According to GGA-PBEsol, Hg₂Zn₆S₅Se₃ (P3m1) has a G_Hill of 24.61 GPa, a Young's modulus E in the Hill approximation of 65.78 GPa, a C11 of 98.85 GPa, a C12 of 50.27 GPa, a C13 of 44.86 GPa and a C33 of 128.3 GPa.
At the r²SCAN level, Ce4Mn4SiGe3 (I4mm) shows an average DOS within approximately ±0.4 eV of the Fermi level of 1.756 states/eV per atom and an E_mix (ref. CeMnSi and CeMnGe, both P4/nmm) of 0.698 meV per atom.
According to r²SCAN, Pb6Se3S2 (C2/m) has a mean atomic volume of 29.5 Å^3/atom.
At the rMS-RPBEl level, CsKNa₂C₄ (Pmm2) shows a mean atomic volume of 24.0 Å^3/atom.
According to HSE06, ordered MgS₀.₅Se₀.₅ (R3̄m) (ε_biax = +1% in the (0001) plane) has a mean atomic volume of 19.1 Å^3/atom.
At the PET-OMAD-S (machine-learned potential) level, Y₃PdHg₂ (P3̄m1) (remark: without LO-TO splitting) shows a highest Γ-point phonon frequency of 150 cm^-1.
Measurements on unstrained BiFeO3 (R3c) find a highest zone-centre phonon of 598.84 cm⁻¹ (E mode, highest Raman-active mode). According to HSE06, α-BFO (ε_biax = +1% in the (101̄0) plane) (remark: without LO-TO splitting) has a highest Γ-point phonon frequency of 673 cm^-1.
According to HSE06, TaNbCSn (P-3m1) (remark: doubtful: it includes the strain energy of another functional's geometry) has a ΔH_f of -0.50 eV per atom.
When unstrained V2O5 (Pmmn) is measured, the volume is 12.91 Å³/atom (diffraction). At the rVV10 level, beta-vanadium(V) oxide (+2.4% axial strain in the [100] direction) shows a mean atomic volume of 11.8 Å^3/atom.
At the HSE06+D3 level, InSiTe3 (P-31m) (+0.8% biaxial strain in the (0001) plane) shows a cell length a of 7.106 Å, a unit cell dimension c of 7.254 Å, a crystal density of 5.504 g/cm^3, a ⟨d_NN⟩ of 2.567 Å, a shortest center-to-vertex distance in the Te coordination polyhedron of 2.508 Å and a largest Te–ligand distance in the first coordination shell of 2.508 Å.
In experiments on LaScO3 (Pnma), the band gap is 6.0 eV (onset of optical conductivity). According to LDA, lanthanum scandate (P2₁/m) has a computed E_g^dir of 3.894 eV.
According to HSE06, LaC (I4̄3m) (remark: doubtful: it includes the strain energy of another functional's geometry) has a ΔH_f of 0.70 eV per atom.